Simulation summary

C₆H₁₅N₃O₁₀P₂ (P2₁, no. 4) was studied in r²SCAN+rVV10, where its electron mass (along b) equals 7.7 m_e and its electron mass (along a) equals 17 m_e.

intermetallic AgZnSn (C2/m, no. 12) was studied in r2SCAN, where its colour CIELAB (L*) equals 89, its colour CIELAB (a*) equals 0.00, its colour CIELAB (b*) equals 0.00 and its colour CIELAB (C*) equals 0.00.

ordered HfIn₀.₅Al₀.₅ (P4/mmm, no. 123) was studied in r2SCAN, where its interband ε2 (3 eV) equals 14 and its interband ε2 (5 eV) equals 11.

Ti3TaO8 (P2) was studied in r²SCAN+U, where its mean Bader charge (Ti) equals 2.32 e, its mean Bader charge (Ta) equals 3.02 e and its mean Bader charge (O) equals -1.25 e.

the scandium hafnium phosphide Sc₅HfP₆ (C2/m, no. 12) was studied in r2SCAN (remark: metallic, and in good metals electrons carry most of the heat), where its bulk over shear modulus equals 1.42, its longitudinal sound speed equals 6.98 km/s, its transverse sound speed equals 4.20 km/s, its mean sound speed equals 4.65 km/s, its Debye temperature equals 523 K and its minimum lattice thermal conductivity equals 1.2 W/(m K).

Within r²SCAN+rVV10, C₂₀H₂₀N₄ (P1̄, no. 2) is found to have a volume of 9 Å³/atom. As measured, it has a volume of 9.45 Å³/atom (123 K, diffraction).

paralstonite BaCa(CO₃)₂ was studied in r²SCAN shifted to the HSE06 gap, where its refractive index at long wavelengths equals 1.65, its electronic permittivity equals 2.72, its refractive index at 589 nm equals 1.66, its birefringence at long wavelengths equals 0.153, its birefringence at 589 nm equals 0.160 and its Abbe number equals 66. When it is measured, the refractive index is 1.672 (paralstonite, at 589 nm, in the basal plane).

Within r²SCAN with spin–orbit coupling, intermetallic Y₂NiRu (Fm3̄m, no. 225) is found to have a spin magnetisation of 0.05 T.

Within r2SCAN, SrCa4Pd5 (P4/mmm) is found to have a states at the Fermi level of 0.33 per eV per atom.

the calcium nickel rhodium silicide Ca₂NiRhSi₂ (P4̄m2, no. 115) was studied in r2SCAN, where its magnetic moment equals 0.1 μB/atom.

Within r2SCAN, intermetallic La₂Pt₃Al₅ (Ibam, no. 72) is found to have a unscreened plasma energy of free electrons of 2.43 eV, a least unscreened plasma energy over polarisations of 1.99 eV, a lowest plasmon of 14.23 eV, a sunlight absorbed by an opaque piece of 45 %, a daylight through a 10 nm film of 30 % and a width of hyperbolic range of 0.00 eV.

KReH2Br8 (P-1) was studied in r²SCAN+rVV10, where its nearest neighbours (H–Br) equals 1.45 Å, its nearest neighbours (Re–Br) equals 2.46 Å and its nearest neighbours (K–Br) equals 3.28 Å.